Calculated properties

| Compound | Symmetry | Functional | Calculated energy gap [eV] | experiment |
|---|---|---|---|---|
| Mg2InPN4 | Pmn21 | DD-r2SCANH with spin-orbit coupling | 3.9 | - |
| Hf3GeO8 | I-42m | an optimally tuned hybrid with spin-orbit coupling | 7.1 | - |
| monoclinic Rb2SHBr | P2_1/m, #11 | G0W0 with spin-orbit coupling | 6.2 | - |
| monoclinic Ba7EuO16 | Cm, #8 | PBE0 | 2.6 | - |
| orthorhombic Bi2TeSe5 | Cmcm, #63 | hybrid DFT (HSE06) | 0.0 | - |
| tetragonal Al2GeSe | I-42d, #122 | hybrid DFT (HSE06) | 1.8 | - |
| K2UO4 | I4/mmm | hybrid DFT (HSE06) | 3.9 | - |
| tetragonal AgInTe2 (silver indium ditelluride) | I-42d, #122 | hybrid DFT (HSE06) | 1.0 | band gap = 1.04 eV |
| hexagonal Al5C3N | P6_3mc, #186 | hybrid DFT (HSE06) | 1.6 | Al5C3N (alloy, P63/mmc): band gap = 2.2 eV |
| cubic GaLiRb2F6 | Fm-3m, #225 | hybrid DFT (HSE06) | 8.8 | - |
| orthorhombic ThCuKS3 | Cmcm, #63 | hybrid DFT (HSE06) | 3.1 | optical gap = 2.95 eV (at an unstated temperature, by optical spectroscopy) |
| triclinic WSn16Ca7O32 | P1, #1 | hybrid DFT (HSE06) | 0.4 | - |
| orthorhombic Sn15ZrO32 | Fmmm, #69 | B3LYP | 3.1 | - |
| triclinic TeSe | P1, #1 | G0W0 with spin-orbit coupling | 0.8 | Se0.5Te0.5 (alloy, P3121): optical gap = 0.75 eV (approximate, nominal composition, optical absorption) |
| trigonal MnSb2O6 (manganese(II) antimonate) | P321, #150 | r2SCAN+U | 1.1 | MnSb2O6 (P321): band gap = 1.78 eV (nanostructure, photoacoustic spectroscopy) |
| hexagonal InGaO3 | P63/mmc | G0W0 with spin-orbit coupling | 3.7 | InGaO3 (β-Ga2O3 type, C2/m): band gap = 3.3 eV (approximate) |